First-principles data

Q: What does HSE06@PBE give for K3TaO8 [I-42m]?
A: The theoretical widest band gap in the vicinity of the Fermi level is 5.627 eV and the theoretical E_LUMO − E_HOMO is 5.627 eV.

Task: estimate the DFT (PBE) result for a (010)-oriented surface of NiFeGe2 [Pmn2_1] (5.5 Å thick film) (remark: doubtful).
Answer: theoretical electronic band gap 0.00 eV

Task: estimate the DFT (PBE) result for a (010)-oriented surface of C54-titanium disilicide (4.1 Å thick film) (remark: doubtful: it includes the strain energy of another functional's geometry).
Answer: surface formation energy 1.95 J/m2

Task: estimate the PBE+D4 result for ZnCd3Se2Te2 [Cmm2].
Answer: heat of formation -0.47 eV per atom

Task: estimate the DFT (PBEsol) result for a (11-20)-oriented surface of Sn2SiGe3 [P3m1] (4.2 Å film with H-terminated surfaces).
Answer: theoretical minimum direct band gap 1.922 eV

Task: estimate the DFT (PBEsol) result for WC-type niobium mononitride.
Answer: atomic volume 10.6 Å³ per atom
Measurements on it find a volume of 10.44 Å³/atom (diffraction).

Task: estimate the DFT (PBEsol) result for the (11-20) surface of CoAgCu2Al6 [P3m1] (4.1 Å film).
Answer: surface formation energy 1.38 J/m2

Task: estimate the DFT (PBEsol) result for zinc blende indium(III) nitride.
Answer: cell length a 4.980 Å, volumetric mass density 6.930 g/cm³, avg. NN distance r_NN 2.156 Å and shortest interatomic distance 2.156 Å
Experimentally, it has a = 4.98 Å (3C, 298 K) and a density of 6.97 g/cm³ (cubic, X-ray).